formula & space group & theory & remark & result & observed \\
\hline
CaDyScSe4 & P2/m & HSE06 & 4f levels left out & calculated lowest direct bandgap 1.87 eV & - \\
Mg3Nb2O8 & C2/m & HSE06 & - & calculated lowest direct bandgap 6.07 eV & - \\
Bi2CaSe4 & Pnma & r2SCAN & - & calculated lowest direct bandgap 1.62 eV & - \\
CoNi2O8P2 & P2_1/c & r2SCAN+U & - & calculated lowest direct bandgap 3.83 eV & - \\
O6Sc2U & P4_2/mnm & HSE06 & - & calculated lowest direct bandgap 3.86 eV & - \\
α-ZnP2 & P43212 & HSE06 & - & calculated lowest direct bandgap 2.30 eV; ρ 3.53 g/cm^3; energy relative to the most stable decomposition products -116 meV/atom & smallest direct gap 2.46 eV (optical spectra), density 3.51 g/cm³ (tetragonal) \\
Al3InN4 & Cm & HSE06 & - & calculated lowest direct bandgap 3.57 eV; ρ 4.52 g/cm^3; energy relative to the most stable decomposition products 102 meV/atom & - \\
tetragonal CaO6Sr2W & - & HSE06 & - & calculated lowest direct bandgap 4.59 eV & CaO6Sr2W (double perovskite, P21/c): band gap 3.51 eV (powder, optical gap quoted from earlier work) \\